Relaxed structures from a DFT study of Ta on Si's site in GeSi (F-43m)

They can include metastable forms and reference structures, such as a clean host or a free molecule. Learned potentials proposed many of the starting structures, and made any amorphous part.

A periodic cell (Ge27Si26Ta, charge +1, net moment 2 μB), relaxed in HSE06 with forces of up to 0.11 eV/Å left:
54
Lattice="-8.3202 0 8.3202 0 8.3202 8.3202 -8.3202 8.3202 0" pbc="T T T"
Ge -2.723 2.722 0.017
Ge -2.857 5.594 2.739
Si -6.96 6.969 4.028
Si -4.196 4.161 4.122
Si -9.704 9.703 4.117
Ge -2.814 2.77 5.506
Ge -5.582 5.593 5.463
Ge -8.342 8.296 5.495
Ge -8.303 2.723 5.594
Ge -0.1 5.622 5.587
Ge -5.542 11.069 5.573
Si -6.911 4.174 6.914
Si -9.711 6.912 6.926
Si -4.203 6.954 6.876
Si -12.521 9.703 6.935
Si -6.966 9.663 6.902
Si -9.733 12.429 6.912
Ge -2.741 5.619 8.225
Ge -8.328 5.525 8.311
Ge -11.142 8.296 8.295
Ge -5.557 8.314 8.316
Ge -8.335 11.062 8.303
Ge -5.548 13.807 8.28
Ge -5.668 2.696 8.355
Ge -16.395 8.351 8.565
Si -12.383 12.495 9.638
Si -9.723 4.175 9.728
Si -6.947 6.91 9.692
Si -12.609 6.973 9.679
Si -9.734 9.659 9.672
Si -4.156 9.684 9.705
Si -6.952 12.449 9.687
Si -9.675 15.24 9.686
Ge -14.387 8.441 10.572
Ge -8.284 2.703 10.98
Ta -13.962 10.983 11.002
Ge -8.322 8.312 11.084
Ge -11.064 11.06 11.097
Ge -5.566 11.066 11.074
Ge -8.361 13.808 11.089
Ge -13.854 13.875 11.11
Ge -11.089 16.601 11.073
Si -9.764 6.955 12.438
Si -12.549 9.477 12.404
Si -6.933 9.683 12.484
Si -9.7 12.415 12.521
Si -12.454 15.233 12.505
Si -15.325 12.506 12.579
Ge -11.031 8.353 13.932
Ge -11.085 13.824 13.874
Ge -13.886 16.599 13.872
Si -12.437 12.416 15.262
Si -15.274 15.238 15.287
Si -9.562 9.616 15.396

A periodic cell (Ge27Si26Ta, charge +1), relaxed in HSE06 with forces of up to 0.19 eV/Å left:
54
Lattice="-8.3202 0 8.3202 0 8.3202 8.3202 -8.3202 8.3202 0" pbc="T T T"
Ge -2.716 2.72 0.032
Ge -8.103 8.284 0.212
Ge -2.885 5.593 2.725
Si -6.998 6.987 4.01
Si -4.205 4.17 4.115
Si -9.722 9.704 4.125
Ge -5.595 5.591 5.437
Ge -2.829 2.765 5.495
Ge -8.342 8.299 5.498
Ge -8.288 2.721 5.601
Ge -11.067 5.519 5.574
Ge -0.106 5.591 5.582
Ge -2.7 8.307 5.621
Ge -5.511 11.084 5.59
Si -6.905 4.198 6.921
Si -9.7 6.947 6.938
Si -4.216 6.93 6.877
Si -12.519 9.7 6.919
Si -6.953 9.673 6.902
Si -9.733 12.4 6.909
Ge -2.741 5.589 8.216
Ge -8.327 5.534 8.311
Ge -11.139 8.299 8.295
Ge -5.549 8.311 8.308
Ge -13.951 11.013 8.34
Ge -8.329 11.05 8.31
Ge -5.56 13.785 8.273
Si -12.63 6.99 9.637
Si -9.719 4.202 9.734
Si -6.951 6.932 9.687
Si -9.736 9.672 9.684
Si -4.156 9.684 9.703
Si -6.949 12.445 9.69
Si -12.4 12.51 9.682
Si -9.694 15.215 9.694
Ge -14.385 8.415 10.573
Ge -16.623 11.024 11.018
Ta -14.008 10.971 10.955
Ge -5.53 5.597 11.112
Ge -8.332 8.31 11.091
Ge -11.051 11.078 11.13
Ge -5.565 11.051 11.074
Ge -8.366 13.785 11.081
Ge -11.091 16.597 11.067
Si -9.764 6.931 12.423
Si -12.518 9.533 12.439
Si -6.936 9.683 12.484
Si -9.684 12.441 12.542
Si -12.439 15.242 12.517
Si -15.282 12.516 12.562
Ge -13.892 16.592 13.865
Si -12.417 12.442 15.278
Si -15.267 15.213 15.263
Si -9.561 9.637 15.397

A periodic cell (Ge27Si26Ta, charge -2, net moment 3 μB), relaxed in HSE06 with forces of up to 0.15 eV/Å left:
54
Lattice="-8.3202 0 8.3202 0 8.3202 8.3202 -8.3202 8.3202 0" pbc="T T T"
Si -4.185 4.174 4.135
Si -6.938 6.966 4.052
Si -9.715 9.715 4.124
Ge -2.802 2.76 5.517
Ge -5.582 5.577 5.495
Ge -8.351 8.273 5.494
Ge -5.56 11.021 5.503
Ge -8.323 2.736 5.594
Ge -0.029 5.623 5.607
Si -6.891 4.153 6.935
Si -9.722 6.904 6.917
Si -4.171 6.951 6.895
Si -12.514 9.716 6.926
Si -6.978 9.681 6.886
Si -9.727 12.466 6.915
Ge -11.046 2.736 8.315
Ge -8.332 5.502 8.306
Ge -2.713 5.627 8.291
Ge -11.143 8.274 8.289
Ge -5.568 8.317 8.301
Ge -8.339 11.062 8.302
Ge -13.936 10.994 8.353
Ge -16.33 8.471 8.63
Si -12.43 12.515 9.575
Si -9.704 4.152 9.747
Si -6.957 6.919 9.683
Si -12.585 6.968 9.7
Si -9.754 9.681 9.666
Si -4.152 9.69 9.697
Si -6.954 12.474 9.687
Si -9.625 15.306 9.672
Ge -14.29 8.406 10.667
Ge -16.607 10.983 11.012
Ta -13.977 11.004 10.983
Ge -5.568 5.54 11.076
Ge -11.144 5.576 11.057
Ge -8.338 8.317 11.073
Ge -11.14 11.018 11.085
Ge -5.564 11.07 11.075
Ge -8.369 13.82 11.099
Ge -11.091 16.59 11.084
Si -12.572 9.43 12.397
Si -9.743 6.948 12.467
Si -6.94 9.69 12.489
Si -9.735 12.397 12.474
Si -15.393 12.511 12.524
Si -12.486 15.208 12.474
Ge -11.04 8.368 13.917
Ge -11.104 13.801 13.857
Ge -13.876 16.589 13.871
Si -12.487 12.398 15.226
Si -15.289 15.303 15.335
Si -9.561 9.602 15.398
Ge -13.861 13.82 16.592

A periodic cell (Ge27Si26Ta, charge -2, net moment 1 μB), relaxed in HSE06 with forces of up to 0.10 eV/Å left:
54
Lattice="-8.3202 0 8.3202 0 8.3202 8.3202 -8.3202 8.3202 0" pbc="T T T"
Si -4.189 4.173 4.131
Si -6.939 6.97 4.059
Si -9.709 9.717 4.124
Ge -2.802 2.762 5.513
Ge -5.583 5.573 5.497
Ge -8.35 8.273 5.501
Ge -8.316 2.726 5.602
Ge -0.037 5.617 5.585
Ge -5.583 11.028 5.571
Si -6.896 4.157 6.94
Si -9.74 6.905 6.9
Si -4.18 6.961 6.887
Si -12.508 9.72 6.934
Si -6.98 9.673 6.898
Si -9.72 12.46 6.908
Ge -11.039 2.727 8.322
Ge -8.346 5.516 8.295
Ge -2.733 5.612 8.267
Ge -11.135 8.275 8.294
Ge -5.573 8.311 8.306
Ge -8.341 11.059 8.301
Ge -13.981 10.982 8.385
Ge -16.35 8.436 8.617
Si -12.401 12.505 9.631
Si -9.699 4.155 9.745
Si -6.965 6.913 9.679
Si -12.573 6.968 9.704
Si -9.741 9.676 9.666
Si -4.157 9.69 9.695
Si -6.955 12.473 9.684
Si -9.647 15.282 9.675
Ge -14.297 8.383 10.658
Ge -16.577 10.98 10.979
Ta -13.98 10.991 10.973
Ge -11.138 5.57 11.06
Ge -5.567 5.554 11.069
Ge -8.334 8.313 11.071
Ge -11.069 11.031 11.062
Ge -5.568 11.071 11.071
Ge -8.359 13.822 11.101
Ge -11.09 16.596 11.077
Si -12.584 9.54 12.374
Si -9.75 6.961 12.463
Si -6.942 9.69 12.485
Si -9.711 12.402 12.487
Si -15.342 12.496 12.55
Si -12.484 15.223 12.48
Ge -11.112 13.793 13.848
Ge -11.079 8.388 13.884
Ge -13.883 16.598 13.878
Si -12.474 12.402 15.246
Si -15.285 15.284 15.323
Si -9.581 9.586 15.381
Ge -13.855 13.822 16.602

A periodic cell (Ge27Si26Ta, charge +1), relaxed in DD-RSH-CAM with forces of up to 0.12 eV/Å left:
54
Lattice="-8.3202 0 8.3202 0 8.3202 8.3202 -8.3202 8.3202 0" pbc="T T T"
Ge -2.717 2.715 0.03
Ge -8.101 8.308 0.213
Ge -2.883 5.587 2.719
Si -6.992 6.982 4.014
Si -4.204 4.167 4.115
Si -9.723 9.701 4.119
Ge -5.6 5.584 5.438
Ge -2.83 2.759 5.492
Ge -8.338 8.305 5.495
Ge -8.289 2.715 5.601
Ge -11.065 5.518 5.574
Ge -0.114 5.593 5.581
Ge -2.705 8.308 5.616
Ge -5.517 11.079 5.598
Si -6.91 4.194 6.923
Si -4.22 6.93 6.873
Si -9.704 6.955 6.934
Si -12.523 9.699 6.917
Si -6.954 9.67 6.909
Si -9.737 12.396 6.906
Ge -2.743 5.591 8.211
Ge -8.33 5.541 8.307
Ge -11.143 8.305 8.3
Ge -5.551 8.307 8.312
Ge -13.959 11.012 8.339
Ge -8.329 11.052 8.309
Ge -5.563 13.788 8.272
Si -12.627 6.984 9.642
Si -9.718 4.198 9.727
Si -6.947 6.923 9.692
Si -9.728 9.669 9.684
Si -4.161 9.686 9.702
Si -6.949 12.445 9.691
Si -12.389 12.507 9.683
Si -9.693 15.224 9.684
Ge -14.352 8.411 10.605
Ge -8.304 2.702 11.007
Ta -14.006 10.973 10.958
Ge -8.328 8.306 11.089
Ge -11.042 11.072 11.126
Ge -5.566 11.056 11.073
Ge -8.367 13.79 11.078
Ge -13.846 13.907 11.117
Ge -11.096 16.597 11.062
Si -9.768 6.931 12.419
Si -12.504 9.567 12.454
Si -6.936 9.685 12.478
Si -9.682 12.439 12.543
Si -12.437 15.243 12.521
Si -15.282 12.514 12.572
Ge -13.898 16.594 13.862
Si -12.416 12.44 15.278
Si -15.277 15.221 15.265
Si -9.567 9.627 15.392

A periodic cell (Ge27Si26Ta, net moment 1 μB), relaxed in DD-RSH-CAM with forces of up to 0.13 eV/Å left:
54
Lattice="-8.3202 0 8.3202 0 8.3202 8.3202 -8.3202 8.3202 0" pbc="T T T"
Ge -5.558 8.28 2.744
Ge -5.532 2.783 2.768
Ge -8.308 5.537 2.777
Ge -0.124 2.893 2.885
Si -4.148 4.18 4.153
Si -6.92 6.936 4.151
Si -9.717 9.68 4.172
Ge -2.755 2.778 5.534
Ge -11.078 5.543 5.54
Ge -5.538 5.572 5.531
Ge -8.293 8.318 5.543
Ge -8.302 2.77 5.561
Si -6.922 4.206 6.911
Si -9.693 6.946 6.921
Si -4.145 6.949 6.929
Si -12.434 9.68 6.894
Si -6.917 9.725 6.921
Si -9.69 12.498 6.925
Ge -5.391 2.877 8.191
Ge -11.068 2.774 8.313
Ge -13.844 5.538 8.308
Ge -8.303 5.571 8.32
Ge -11.07 8.318 8.323
Ge -5.529 8.337 8.309
Ge -8.305 11.102 8.311
Ge -11.067 13.888 8.32
Ge -8.297 16.561 8.319
Si -9.731 4.222 9.693
Si -12.474 6.944 9.692
Si -6.918 6.966 9.7
Si -9.693 9.726 9.7
Si -4.144 9.727 9.699
Ta -15.265 9.91 9.68
Si -12.437 12.525 9.714
Si -6.919 12.492 9.699
Si -9.695 15.246 9.713
Ge -11.103 5.585 11.083
Ge -5.534 5.571 11.08
Ge -8.309 8.336 11.09
Ge -2.769 8.317 11.074
Ge -11.088 11.089 11.093
Si -9.693 6.952 12.474
Si -12.482 9.688 12.456
Si -6.92 9.726 12.476
Si -15.227 12.523 12.488
Si -9.691 12.473 12.482
Si -12.464 15.265 12.477
Ge -13.851 11.091 13.844
Ge -8.299 5.565 13.863
Ge -11.08 8.33 13.861
Ge -5.545 8.319 13.852
Si -12.464 12.477 15.241
Si -15.229 15.244 15.239
Si -9.677 9.689 15.267

A periodic cell (Ge27Si26Ta, charge -1, net moment 2 μB), relaxed in DD-RSH-CAM:
54
Lattice="-8.3202 0 8.3202 0 8.3202 8.3202 -8.3202 8.3202 0" pbc="T T T"
Ge -0.066 2.856 2.836
Ge -8.321 5.549 2.778
Ge -11.086 8.317 2.773
Ge -5.501 8.267 2.817
Si -4.156 4.163 4.16
Si -6.916 6.928 4.166
Si -9.711 9.716 4.165
Ge -5.553 5.551 5.535
Ge -8.316 8.315 5.537
Ge -2.77 8.303 5.546
Ge -11.091 11.076 5.546
Ge -8.321 2.764 5.56
Ge -13.866 8.317 5.553
Si -6.923 4.184 6.914
Si -9.703 6.941 6.934
Si -4.157 6.927 6.935
Si -12.471 9.716 6.925
Si -6.931 9.711 6.926
Si -9.705 12.483 6.932
Ge -11.079 2.764 8.313
Ge -5.475 2.855 8.254
Ge -8.319 5.543 8.317
Ge -13.861 5.55 8.315
Ge -11.099 8.316 8.32
Ge -5.543 8.32 8.318
Ge -0.041 8.264 8.276
Ge -8.317 11.092 8.321
Ge -11.079 13.871 8.333
Si -9.725 4.187 9.71
Si -12.472 6.931 9.717
Si -6.931 6.934 9.705
Si -9.71 9.71 9.706
Si -4.152 9.712 9.706
Ta -15.254 9.764 9.703
Si -12.458 12.503 9.705
Si -6.931 12.491 9.706
Si -9.712 15.251 9.699
Ge -11.104 5.554 11.081
Ge -8.318 8.319 11.093
Ge -11.101 11.083 11.101
Ge -5.546 11.092 11.092
Ge -13.865 13.863 11.094
Si -9.702 6.927 12.479
Si -12.463 9.674 12.494
Si -6.931 9.71 12.486
Si -15.255 12.502 12.497
Si -9.702 12.474 12.48
Si -12.48 15.26 12.479
Ge -13.858 11.084 13.853
Ge -16.625 13.87 13.876
Ge -11.091 13.863 13.866
Si -9.718 9.675 15.239
Si -15.262 15.25 15.244
Si -12.479 12.475 15.253

A periodic cell (Ge27Si26Ta, charge -3, net moment 2 μB), relaxed in DD-RSH-CAM:
54
Lattice="-8.3202 0 8.3202 0 8.3202 8.3202 -8.3202 8.3202 0" pbc="T T T"
Si -4.181 4.173 4.139
Si -6.931 6.977 4.058
Si -9.7 9.72 4.123
Ge -2.796 2.755 5.52
Ge -5.59 5.568 5.499
Ge -8.35 8.27 5.505
Ge -5.591 11.025 5.532
Si -6.89 4.14 6.944
Si -9.726 6.893 6.912
Si -4.175 6.96 6.879
Si -12.509 9.718 6.937
Si -6.985 9.686 6.895
Si -9.734 12.479 6.913
Ge -8.329 5.501 8.309
Ge -2.723 5.641 8.291
Ge -11.13 8.269 8.291
Ge -5.573 8.31 8.296
Ge -8.347 11.069 8.295
Ge -13.955 10.975 8.384
Ge -16.312 8.49 8.648
Si -12.398 12.498 9.581
Si -9.697 4.141 9.746
Si -6.949 6.911 9.692
Si -12.579 6.978 9.707
Si -9.743 9.685 9.66
Si -4.158 9.686 9.696
Si -6.955 12.476 9.686
Si -9.62 15.316 9.679
Ge -14.31 8.399 10.649
Ge -16.573 10.964 10.983
Ta -13.948 11.016 11.011
Ge -5.569 5.515 11.078
Ge -11.141 5.568 11.05
Ge -8.342 8.308 11.069
Ge -11.106 11.017 11.059
Ge -5.564 11.073 11.075
Ge -8.362 13.825 11.107
Ge -11.092 16.594 11.091
Si -12.611 9.479 12.36
Si -9.761 6.959 12.465
Si -6.942 9.685 12.484
Si -9.73 12.394 12.471
Si -15.392 12.501 12.549
Si -12.493 15.202 12.467
Ge -11.11 13.792 13.849
Ge -8.355 5.636 13.919
Ge -11.085 8.399 13.876
Ge -8.326 11.048 13.916
Ge -13.869 16.592 13.871
Si -12.49 12.395 15.228
Si -15.284 15.311 15.339
Si -9.574 9.578 15.386
Ge -11.046 11.049 16.631
Ge -13.854 13.825 16.599

A periodic cell (Ge27Si26Ta, charge +1, net moment 2 μB), relaxed in DD-RSH-CAM with forces of up to 0.17 eV/Å left:
54
Lattice="-8.3202 0 8.3202 0 8.3202 8.3202 -8.3202 8.3202 0" pbc="T T T"
Ge -2.719 2.722 0.018
Ge -2.86 5.596 2.736
Si -6.954 6.976 4.022
Si -4.197 4.162 4.122
Si -9.702 9.705 4.114
Ge -2.815 2.768 5.504
Ge -5.585 5.596 5.46
Ge -8.341 8.295 5.493
Ge -8.302 2.724 5.598
Ge -0.102 5.624 5.587
Ge -5.539 11.064 5.569
Si -6.906 4.174 6.916
Si -9.71 6.913 6.927
Si -4.204 6.956 6.873
Si -12.524 9.706 6.937
Si -6.965 9.663 6.9
Si -9.733 12.427 6.912
Ge -2.741 5.621 8.223
Ge -8.328 5.523 8.311
Ge -11.144 8.294 8.296
Ge -5.558 8.314 8.317
Ge -8.335 11.06 8.304
Ge -5.545 13.809 8.28
Ge -5.676 2.687 8.36
Ge -16.388 8.361 8.574
Si -12.384 12.492 9.634
Si -9.721 4.174 9.733
Si -6.946 6.907 9.693
Si -12.615 6.98 9.684
Si -9.736 9.659 9.673
Si -4.155 9.683 9.704
Si -6.952 12.451 9.687
Si -9.673 15.242 9.684
Ge -14.392 8.45 10.567
Ge -8.278 2.691 10.969
Ta -13.954 10.992 11.009
Ge -8.322 8.312 11.083
Ge -11.067 11.054 11.101
Ge -5.566 11.066 11.074
Ge -8.361 13.809 11.092
Ge -13.854 13.873 11.111
Ge -11.089 16.601 11.074
Si -9.768 6.957 12.438
Si -12.555 9.464 12.398
Si -6.934 9.682 12.485
Si -9.701 12.411 12.521
Si -12.454 15.231 12.505
Si -15.331 12.502 12.577
Ge -11.03 8.36 13.933
Ge -11.084 13.823 13.875
Ge -13.885 16.599 13.873
Si -12.437 12.413 15.261
Si -15.276 15.241 15.291
Si -9.558 9.613 15.4

A periodic cell (Ge27Si26Ta, charge +1), relaxed in DD-RSH-CAM with forces of up to 0.15 eV/Å left:
54
Lattice="-8.3202 0 8.3202 0 8.3202 8.3202 -8.3202 8.3202 0" pbc="T T T"
Ge -2.716 2.724 0.033
Ge -8.094 8.306 0.222
Ge -2.885 5.596 2.723
Si -6.992 6.993 4.006
Si -4.205 4.172 4.114
Si -9.723 9.7 4.121
Ge -5.596 5.594 5.434
Ge -2.83 2.766 5.492
Ge -8.342 8.299 5.497
Ge -8.285 2.724 5.603
Ge -11.066 5.516 5.575
Ge -0.108 5.598 5.587
Ge -2.695 8.315 5.626
Ge -5.508 11.075 5.582
Si -6.899 4.198 6.923
Si -9.7 6.947 6.938
Si -4.216 6.932 6.875
Si -12.521 9.699 6.918
Si -6.953 9.673 6.9
Si -9.733 12.397 6.909
Ge -2.736 5.596 8.214
Ge -8.327 5.532 8.31
Ge -11.14 8.299 8.296
Ge -5.55 8.311 8.308
Ge -13.961 11.001 8.345
Ge -8.327 11.051 8.311
Ge -5.557 13.786 8.275
Si -12.633 6.997 9.645
Si -9.716 4.2 9.738
Si -6.951 6.929 9.688
Si -9.736 9.671 9.685
Si -4.156 9.685 9.702
Si -6.948 12.447 9.692
Si -12.399 12.506 9.67
Si -9.69 15.222 9.695
Ge -14.392 8.432 10.566
Ge -16.618 11.007 11.004
Ta -13.989 10.992 10.973
Ge -5.53 5.596 11.112
Ge -8.331 8.31 11.091
Ge -11.057 11.068 11.134
Ge -5.565 11.051 11.075
Ge -8.366 13.785 11.084
Ge -11.096 16.593 11.067
Si -9.766 6.933 12.424
Si -12.532 9.493 12.425
Si -6.937 9.684 12.484
Si -9.687 12.435 12.541
Si -12.441 15.237 12.518
Si -15.295 12.512 12.56
Ge -13.892 16.591 13.864
Si -12.419 12.438 15.274
Si -15.266 15.219 15.269
Si -9.558 9.641 15.402

A periodic cell (Ge27Si26Ta, charge -2, net moment 3 μB), relaxed in DD-RSH-CAM:
54
Lattice="-8.3202 0 8.3202 0 8.3202 8.3202 -8.3202 8.3202 0" pbc="T T T"
Ge -8.289 10.975 2.688
Si -4.184 4.175 4.135
Si -6.946 6.968 4.054
Si -9.719 9.709 4.126
Ge -2.803 2.76 5.517
Ge -5.582 5.577 5.492
Ge -8.353 8.276 5.501
Ge -5.561 11.019 5.504
Ge -8.318 2.735 5.591
Ge -0.029 5.625 5.612
Si -6.893 4.156 6.936
Si -9.724 6.899 6.915
Si -4.168 6.947 6.892
Si -12.512 9.709 6.921
Si -6.977 9.681 6.891
Si -9.729 12.465 6.913
Ge -11.049 2.733 8.319
Ge -8.33 5.508 8.309
Ge -2.707 5.629 8.292
Ge -11.135 8.276 8.287
Ge -5.564 8.313 8.296
Ge -8.342 11.065 8.3
Ge -5.544 13.815 8.273
Ge -13.94 10.987 8.351
Ge -16.323 8.477 8.636
Si -12.43 12.517 9.574
Si -9.703 4.155 9.744
Si -6.956 6.925 9.683
Si -12.583 6.97 9.692
Si -9.749 9.682 9.667
Si -4.159 9.69 9.696
Si -6.953 12.468 9.687
Si -9.623 15.312 9.678
Ge -14.292 8.406 10.666
Ta -13.97 11.013 10.989
Ge -5.57 5.544 11.074
Ge -11.147 5.577 11.056
Ge -8.343 8.312 11.077
Ge -11.138 11.017 11.085
Ge -5.562 11.071 11.077
Ge -8.368 13.814 11.096
Ge -11.098 16.592 11.081
Si -12.575 9.425 12.395
Si -9.746 6.945 12.47
Si -6.942 9.689 12.482
Si -9.735 12.396 12.477
Si -15.394 12.513 12.523
Si -12.486 15.208 12.474
Ge -11.038 8.372 13.92
Ge -11.106 13.8 13.855
Ge -13.878 16.591 13.865
Si -12.485 12.397 15.226
Si -15.284 15.308 15.335
Si -9.556 9.607 15.402

A periodic cell (Ge27Si26Ta, charge -2, net moment 1 μB), relaxed in DD-RSH-CAM:
54
Lattice="-8.3202 0 8.3202 0 8.3202 8.3202 -8.3202 8.3202 0" pbc="T T T"
Si -4.188 4.175 4.132
Si -6.939 6.977 4.056
Si -9.708 9.716 4.12
Ge -2.804 2.76 5.511
Ge -5.586 5.574 5.494
Ge -8.352 8.274 5.502
Ge -8.313 2.726 5.602
Ge -0.037 5.619 5.586
Ge -5.58 11.025 5.569
Si -6.895 4.158 6.942
Si -9.741 6.904 6.899
Si -4.18 6.959 6.883
Si -12.511 9.72 6.935
Si -6.98 9.673 6.899
Si -9.721 12.457 6.904
Ge -11.038 2.728 8.325
Ge -8.346 5.518 8.296
Ge -2.729 5.614 8.264
Ge -11.134 8.275 8.293
Ge -5.571 8.309 8.304
Ge -8.342 11.06 8.3
Ge -13.996 10.971 8.39
Ge -16.341 8.442 8.628
Si -12.401 12.505 9.629
Si -9.697 4.156 9.746
Si -6.965 6.916 9.68
Si -12.576 6.974 9.704
Si -9.741 9.676 9.667
Si -4.16 9.69 9.696
Si -6.955 12.472 9.683
Si -9.645 15.284 9.679
Ge -14.306 8.395 10.646
Ge -16.573 10.968 10.964
Ta -13.969 11.004 10.984
Ge -11.14 5.572 11.057
Ge -5.567 5.554 11.068
Ge -8.337 8.31 11.073
Ge -11.072 11.028 11.065
Ge -5.567 11.073 11.072
Ge -8.357 13.821 11.103
Ge -11.094 16.595 11.079
Si -12.585 9.527 12.373
Si -9.754 6.959 12.465
Si -6.941 9.689 12.483
Si -9.711 12.4 12.487
Si -15.346 12.494 12.548
Si -12.486 15.22 12.479
Ge -11.113 13.791 13.847
Ge -11.074 8.391 13.89
Ge -13.883 16.597 13.876
Si -12.473 12.399 15.246
Si -15.282 15.287 15.326
Si -9.574 9.589 15.387
Ge -13.853 13.821 16.603
